DFT results

Q: What does r2SCAN meta-GGA give for BaSrCa2Au4In4 (C2/m)?
A: The V/N is 26.7 Å3/atom.

Q: What does vdW-DF-C09 give for PtCu3Zn (C2/m)?
A: The V/N is 12.6 Å3/atom.

Task: estimate the DFT (PBEsol) result for InGa2Al3Sb4P2 (P1).
Answer: V/N 26.5 Å3/atom

Q: What does PET-OMat-S (machine-learned potential) give for ordered Mg0.875Hg0.125S0.25Te0.75 (Pm)?
A: The V/N is 31.7 Å3/atom.

Task: estimate the DFT-LDA result for CdZnSiGeAs4 (I-4).
Answer: V/N 22.5 Å3/atom

Q: What does LDA+SOC give for AuAl (Pnma)?
A: The V/N is 16.5 Å3/atom.

Task: estimate the PET-OMat-S (machine-learned potential) result for Pt4NiGa (Cmmm).
Answer: V/N 14.6 Å3/atom

Task: estimate the DFT (PBEsol) result for CaBiO2I (I4mm).
Answer: V/N 20.8 Å3/atom

Task: estimate the PET-OMAD-S (machine-learned potential) result for RbVO3 (Pbcm).
Answer: V/N 17.1 Å3/atom
Experimentally, it has a volume of 17.18 Å³/atom (diffraction).

Q: What does PET-MAD-S 1.6 (machine-learned potential) give for Zr2TiN2 (C2/m)?
A: The V/N is 13.5 Å3/atom.

Task: estimate the PET-OMAD-S (machine-learned potential) result for In3BP4 (Pmm2).
Answer: V/N 21.2 Å3/atom

Task: estimate the MACE-MPA-0 (machine-learned potential) result for CsK2HSe2O8 (Cm).
Answer: V/N 18.4 Å3/atom